Computed values

compound & space group & system & functional & theoretical E$_{gap}$ [eV] & measured \\
\hline
orthorhombic Nb$_6$Mo$_5$Pt & Immm & - & HSE06 & 0.00 & - \\
trigonal CsRbMgFeH$_6$ & P3m1 & - & LDA & 1.40 & - \\
orthorhombic ScTe$_3$ & Cmcm & 2D sheet, layer count 2 & N12-SX & 0.00 & - \\
monoclinic Na$_2$Cu$_2$ZrS$_4$ & C2/m & - & HSE12s & 0.91 & - \\
(11$\bar{2}$0) trigonal Ru$_3$Pt$_2$Ni surface & P3m1 & 8.1 Å slab & HISS & 0.00 & - \\
(11$\bar{2}$0) rhombohedral LaYBiTe surface & R3m & 9.0 Å slab & r2SCAN & 0.00 & - \\
monoclinic HfSbTe$_4$ & C2/m & 2D sheet, number of layers: 1 & HSE06+D3(BJ) & 0.00 & - \\
(010) monoclinic Au$_2$GaTe$_3$ surface & Cc & 6.6 Å slab & TASK & 0.00 & - \\
(010) monoclinic cerium orthoniobate surface & - & 5.6 Å slab & r2SCAN & 0.46 & CeNbO4 (C2/c): optical gap = 3.25 eV (from a fit with excitons, not a Tauc plot, at room temperature, by diffuse reflectance, on a powder) \\
NaTl2CrCl6 & P-3m1 & (11-20) surface, 10.3 Å film & HSE06 & 3.93 & - \\
Au$_3$SnBi$_3$ & - & (10$\bar{1}$1) slab, thickness: approx. 14 Å, indexing: ordered cell & PBEsol & 0.00 & - \\
InAl3P2As2 & R3m & (11-20) surface, 10.0 Å film & PBEsol & 0.84 & - \\